When Co3B2 in Imma (on the lattice of Ir3B2) is calculated with r2SCAN, the net magnetic moment μ is 0.64 μ_B/atom. When SrRuTeO6 in P312 (-2.25% biaxial strain in the (0001) plane) is calculated with PBEsol, the net magnetic moment μ is 0.22 μ_B/atom. When InCoF6 in #148 is calculated with r2SCAN, the net magnetic moment μ is 0.50 μ_B/atom. We ran r2SCAN on Hf4NbCrN6 in #38 (remark: doubtful: two programs disagree under PBEsol) and found that its net magnetic moment μ is 0.29 μ_B/atom. When V3Mn4Si in Pmmm is calculated with LDA, the net magnetic moment μ is 0.12 μ_B/atom. When Na3CrF6 in #163 is calculated with LDA, the net magnetic moment μ is 0.30 μ_B/atom. We ran r2SCAN on VReSe2Te2 in #187 and found that its net magnetic moment μ is 0.27 μ_B/atom. When MnFe11Ir4 in #221 (ε_biax = +1.6% in the (001) plane, all other strains zero) is calculated with r2SCAN, the net magnetic moment μ is 2.46 μ_B/atom. We ran AM05 on PuRu in #221 (under uniaxial strain of +2.4% in the [110] direction) (remark: doubtful) and found that its net magnetic moment μ is 2.13 μ_B/atom. When ZrV2CrC4 in #160 is calculated with EV93, the net magnetic moment μ is 0.20 μ_B/atom. When CoPt3 in #12 (120° spin spiral) is calculated with LDA, the net magnetic moment μ is 0.00 μ_B/atom. As measured, Co0.25Pt0.75 (Pm-3m) has a saturation moment per atom of 0.7 μB. We ran SCAN+rVV10 on TiTe3 in #123 ((110) biaxial strain, ε = +1%) and found that its net magnetic moment μ is 0.50 μ_B/atom. We ran PBEsol on Cs2RbCrF6 in #225 and found that its net magnetic moment μ is 0.30 μ_B/atom. We ran r2SCAN on CoCu3 in #221 and found that its net magnetic moment μ is 0.43 μ_B/atom. We ran rVV10 on Ti4CrN4 in #87 and found that its net magnetic moment μ is 0.08 μ_B/atom. When YNiO3 in Pnma is calculated with PBEsol, the net magnetic moment μ is 0.14 μ_B/atom. We ran HSE06 on PtNi7 in P-6m2 (+0.5% uniaxial strain along [11-20]) (remark: doubtful: the cell isn't fully relaxed) and found that its net magnetic moment μ is 0.84 μ_B/atom. We ran r2SCAN+rVV10 on Mn4FeRu3Ni4Ga4 in #215 (under uniaxial strain of -0.75% in the [111] direction) and found that its net magnetic moment μ is 1.03 μ_B/atom. We ran vdW-DF-cx on Rh5Co in P-3m1 (+1% biaxial strain in the (0001) plane) and found that its net magnetic moment μ is 0.31 μ_B/atom. We ran HSE06 on MgMnPd2 in #166 and found that its net magnetic moment μ is 0.00 μ_B/atom. We ran PBEsol on Co6VSi4 in #187 and found that its net magnetic moment μ is 0.19 μ_B/atom. When MnPt2Pd8 in #12 (AFM, alternating (010) planes) is calculated with PBEsol, the net magnetic moment μ is 0.00 μ_B/atom. We ran MVS on PuRu2Si2 in #69 ((001) biaxial strain, ε = +3.6%) (remark: not the ground state) and found that its net magnetic moment μ is 0.00 μ_B/atom. We ran PBEsol on UPd2Ge2 in #139 and found that its net magnetic moment μ is 0.00 μ_B/atom. When TlCoCl3 in #194 (FM configuration) is calculated with LDA, the net magnetic moment μ is 0.58 μ_B/atom. We ran r2SCAN on Mg3ZnV2O8 in #166 and found that its net magnetic moment μ is 0.14 μ_B/atom. We ran r2SCAN-L on YFe2Al2 in #139 (FM state) and found that its net magnetic moment μ is 0.50 μ_B/atom. We ran r2SCAN on TaTiCo6 in #25 ((001) biaxial strain, ε = +1%) (remark: doubtful) and found that its net magnetic moment μ is 0.89 μ_B/atom. When Mn5Co6In in #65 is calculated with PBEsol, the net magnetic moment μ is 1.67 μ_B/atom. We ran PBEsol on Mo4Cr3WMn4Mg4 in #215 (remark: doubtful) and found that its net magnetic moment μ is 0.73 μ_B/atom. When Ba4Fe in #221 is calculated with HISS, the net magnetic moment μ is 0.49 μ_B/atom. We ran PBEsol on Fe2Cu3Ge in #194 and found that its net magnetic moment μ is 0.83 μ_B/atom.